MnP-type PdSi [Pnma]; DFT (PBEsol); a-axis lattice constant 5.551 Å; b-axis length 3.456 Å; cell parameter along the c axis 6.084 Å; ρ 7.653 g/cm³; ⟨dNN⟩ 2.432 Å; shortest Pd–neighbor distance in the first coordination shell 2.432 Å [measured: a = 5.599, b = 3.381, c = 6.133 Å (diffraction, on the paper's own axes), density = 7.62 g/cm³ (MnP type, X-ray density)]
CeAu4Si2 [Cmmm]; DFT (PBE); a-axis lattice constant 4.379 Å; b-axis length 13.97 Å; cell parameter along the c axis 4.369 Å; ρ 12.23 g/cm³; ⟨dNN⟩ 2.579 Å; shortest Si–neighbor distance in the first coordination shell 2.346 Å
cubic ZrH₂; DFT (PBE); a-axis lattice constant 4.808 Å; ρ 5.574 g/cm³; ⟨dNN⟩ 2.082 Å [measured: ZrH2 (phase not stated): density = 5.6 g/cm³ (tetragonal)]
orthorhombic PtSi [#62], +0.5% [100] uniaxial strain; DFT (PBEsol); a-axis lattice constant 5.613 Å; b-axis length 3.601 Å; cell parameter along the c axis 5.906 Å; ρ 12.42 g/cm³; ⟨dNN⟩ 2.425 Å; shortest Si–neighbor distance in the first coordination shell 2.425 Å [measured: PtSi (Pnma): a = 5.577, b = 3.587, c = 5.916 Å (diffraction, on the paper's own axes); unstrained PtSi (Pnma): density = 12.4 g/cm³ (300 K)]
ordered Sn₀.₃₇₅Si₀.₆₂₅ [#8]; DFT (PBEsol); a-axis lattice constant 13.83 Å; b-axis length 4.085 Å; cell parameter along the c axis 7.168 Å; ρ 4.132 g/cm³; ⟨dNN⟩ 2.465 Å; lattice angle β of the conventional cell 99.73 deg
Ba4Hf3ZrS12 [P-1], -3% uniaxial strain along [001]; DFT (r2SCAN); a-axis lattice constant 7.105 Å; b-axis length 7.083 Å; cell parameter along the c axis 9.666 Å; ρ 5.328 g/cm³; ⟨dNN⟩ 2.624 Å; shortest Ba–neighbor distance in the first coordination shell 3.117 Å
Ge₂Sb₂Te₅ [#8], -1.5% [001] uniaxial strain; DFT (r2SCAN); a-axis lattice constant 13.48 Å; b-axis length 6.084 Å; cell parameter along the c axis 9.432 Å; ρ 6.009 g/cm³; ⟨dNN⟩ 2.815 Å; shortest Te–neighbor distance in the first coordination shell 2.717 Å [measured: unstrained Ge2Sb2Te5 (phase not stated): density = 6.15 g/cm³ (approximate)]
ordered InSbS₁.₅Se₁.₅ [#160], at p = 1 GPa; PBE+D3(BJ); a-axis lattice constant 3.926 Å; cell parameter along the c axis 53.36 Å; ρ 5.638 g/cm³; ⟨dNN⟩ 2.683 Å; average In-site bond length (6 nearest neighbors) 2.750 Å
BiFeZr₂Te₂ [#115], (001) plane strained biaxially by +3%; DFT (PBEsol); a-axis lattice constant 4.057 Å; cell parameter along the c axis 8.354 Å; ρ 8.485 g/cm³; ⟨dNN⟩ 2.952 Å; shortest Te–neighbor distance in the first coordination shell 3.011 Å; distance from Te to its farthest first-shell neighbor 3.081 Å
ordered Sn₀.₅Si₀.₅O₂ [#166], at p = 4 GPa; DFT (r2SCAN); a-axis lattice constant 5.680 Å; cell parameter along the c axis 27.79 Å; ρ 2.705 g/cm³; ⟨dNN⟩ 1.665 Å; shortest O–neighbor distance in the first coordination shell 1.591 Å; distance from O to its farthest first-shell neighbor 1.887 Å
PtS2 [P-3m1], -1% uniaxial strain along [11-20]; PBE+D3(BJ); a-axis lattice constant 3.578 Å; cell parameter along the c axis 4.699 Å; ρ 8.316 g/cm³; ⟨dNN⟩ 2.387 Å; shortest S–neighbor distance in the first coordination shell 2.387 Å; distance from S to its farthest first-shell neighbor 2.394 Å [measured: unstrained PtS2 (CdI2 type, P-3m1): a = 3.542, c = 5.043 Å (single crystal); unstrained PtS2 (P-3m1): density = 7.66 g/cm³ (298 K)]
K2CoPtF6 [P4/mmm]; DFT (PBEsol) (remark: doubtful: a missing or small moment may come from starting with too little spin, or none); a-axis lattice constant 4.142 Å; cell parameter along the c axis 8.553 Å; average Pt-site bond length (6 nearest neighbors) 2.159 Å